Simulation summary

compound, space group, case, experiment, theory, remark, result
IrMn, "P4/mmm, tetragonal", "+1.5% biaxial strain in (001), no Poisson relaxation", -, LDA, -, total magnetic moment per atom 0.00 μB per atom
B2PAs, "P3m1, trigonal", "+2.4% biaxial strain in (0001), no Poisson relaxation", -, PBEsol, -, strain energy 18.21 meV atom⁻¹; avg. in-plane stress (+ = tension) 9.253 GPa
CBrN, Pmmn, -1.6% biaxial strain in the (010) plane, -, rVV10, -, V/N 21.0 Å³ per atom
Li2SiWO6, "R-3, rhombohedral", "100% unlike-species pairs, R-3 ordering", -, r2SCAN, -, formation energy from the elements -2.47 eV atom⁻¹
LiSbO3, R-3c, -, LiSbO3 (Pnna): volume 10.78 Å³/atom (diffraction), r2SCAN, -, V/N 10.4 Å³ per atom
Cd2Zn5S4Se3, "R3m, rhombohedral", -, -, r2SCAN, -, formation energy from the elements -0.85 eV atom⁻¹
Ca3Al3Sn2VO14, "P321, trigonal", -, -, MACE-MPA-0 (machine-learned potential), -, V/N 12.9 Å³ per atom
K6H2ClF3, Cm, -, -, r2SCAN, -, B0 22 GPa
TiPdCuIn, "F-43m, cubic", -, -, PBEsol, -, lowest optical phonon frequency at Γ (imaginary shown as negative) 117.0 cm⁻¹
Ca3Cu2Zn2P4, "P-3m1, trigonal", -, -, PBEsol, -, second-order elastic constant C44 41.09 GPa; Poisson's ratio (Voigt–Reuss–Hill average) 0.234; polycrystalline P-wave velocity 5.924 km s⁻¹; transverse acoustic velocity vT in polycrystalline form 3.490 km s⁻¹; θD^el 437.6 K
Pd5Ni4, "Immm, orthorhombic", -, -, PBEsol, -, V/N 12.8 Å³ per atom
MgAu2SiS2Se2, C2, -, -, PBEsol, -, formation energy from the elements -0.48 eV atom⁻¹
TiV3S2Se4Te2, "P3m1, trigonal", -, -, rev-vdW-DF2, -, formation energy from the elements -0.72 eV atom⁻¹
MoSi3C4, "Fmm2, orthorhombic", Aem2 site ordering, -, r2SCAN, -, density ρ 4.203 g/cm3; mean nearest-neighbor separation 1.918 Å; unit-cell parameter a 6.351 Å; cell parameter along the b axis 6.352 Å; c 8.941 Å
FrAgSnCl2F4, C2, -0.8% biaxial strain in the (001) plane, -, r2SCAN+rVV10, doubtful, hole effective mass (harmonic mean over directions) 6.274 m_0
MgSiN2, "Cm, monoclinic", -, "MgSiN2 (wurtzite-type superstructure, orthorhombic, Pna21): band gap 5.6 eV (powder, X-ray absorption and emission spectroscopy)", DD-r2SCANH, -, theoretical electronic band gap 4.64 eV